CoNiP (P4/nmm); r²SCAN; volume per atom: 10.9 A^3/atom
LaScGa2 (P4/mmm), -1% uniaxial strain along [001]; HISS; volume per atom: 22.4 A^3/atom
HgCd₃STe₃ (P3m1); MS-B86bl; volume per atom: 33.1 A^3/atom
MgAg₂SiS₄ (I4̄2m); vdW-DF3-opt1; volume per atom: 21.4 A^3/atom
ScBiO3 (C2/m); MACE-MPA-0 (machine-learned potential); volume per atom: 14.8 A^3/atom; vs expt.: ScBiO3 (C2): volume 13.73 Å³/atom (diffraction)
TiNbRu₂ (Cmcm); r²SCAN; volume per atom: 15.1 A^3/atom
ordered WSe₁.₅Te₀.₅ (P3m1), (0001) in-plane biaxial strain of +3%; r²SCAN+rVV10; volume per atom: 22.8 A^3/atom
Ti2CoAl3 (R-3m), at 8 GPa; optB88-vdW; volume per atom: 14.0 A^3/atom
IrPd₃ (I4/mmm); r²SCAN; volume per atom: 14.6 A^3/atom
BaCO₃ (barium carbonate) (R3m), (0001) in-plane biaxial strain of -1%; WC; volume per atom: 14.7 A^3/atom; vs expt.: unstrained BaCO3 (Pnma): volume 15.19 Å³/atom (diffraction)
TlK₄CuO₂S (P4/mmm); r²SCAN; volume per atom: 26.9 A^3/atom
BaSrSn₂N₄ (I4̄); r²SCAN+rVV10; volume per atom: 17.5 A^3/atom
L12 NbRh₃, (111) in-plane biaxial strain of -3%; GGA-PBEsol; volume per atom: 13.6 A^3/atom; vs expt.: unstrained NbRh3 (Pm-3m): volume 14.43 Å³/atom (diffraction)
CeCoSi₃ (Fmm2); HSE; volume per atom: 15.5 A^3/atom
TiTaNbRh (F4̄3m); PET-OMAD-S (machine-learned potential); volume per atom: 15.9 A^3/atom
Sc₄PtIr₃ (I4/mmm); PET-OMat-S (machine-learned potential); volume per atom: 17.1 A^3/atom